First-principles data

CdCu2S4Si (I-42m); r2SCAN; polycrystalline shear modulus in the Voigt-Reuss-Hill approximation: 31.55 GPa; E_Hill: 83.86 GPa; C11: 112.9 GPa; C12: 72.95 GPa; C13: 66.89 GPa
MnNb2O6 (C2/m); LDA (remark: doubtful: it includes the strain energy of another functional's geometry); ΔEf: -2.6 eV/atom
Cd2K2STe2 (C2/m); TASK; harmonic mean of the directional hole effective masses: 0.682 m₀
Sc2GaSi2 (P4/mbm); LDA; ΔEf: -0.7 eV/atom
LuRbTe2 (P63/mmc); PET-MAD-S 1.6 (machine-learned potential); polycrystalline shear modulus in the Voigt-Reuss-Hill approximation: 20.89 GPa; E_Hill: 51.17 GPa; C11: 59.88 GPa; C12: 15.45 GPa; C13: 17.80 GPa; C33: 56.90 GPa
Hf2N6Ti3Zr (C2/m), -0.8% uniaxial strain along [100]; PET-MAD-S 1.6 (machine-learned potential) (remark: without LO-TO splitting); highest optical phonon frequency at Γ: 555 cm-1
KMnO2 (P2/c); MACE-MPA-0 (machine-learned potential); V/N: 14 Å³ per atom
Ag2O4SiZn (I-42m); MN15-L; me*: 0.32 m₀
CoRuTa (P63/mmc), at 6 GPa; HSE06 (remark: without LO-TO splitting); highest optical phonon frequency at Γ: 296 cm-1
Co3Ni2 (C2/m); HSE06 (remark: doubtful: the cell isn't fully relaxed); calculated band gap: 0.0 eV
half-Heusler LiZnAs (F-43m); PBEsol; min. optical phonon freq. at Γ (imag. as negative): 184.0 cm-1; birefringence n∥ − n⊥ relative to the optic axis: 0.000
ferroelectric orthorhombic O2Zr; BLYP; V/N: 12 Å³ per atom; vs measured: volume 11.28 Å³/atom (diffraction)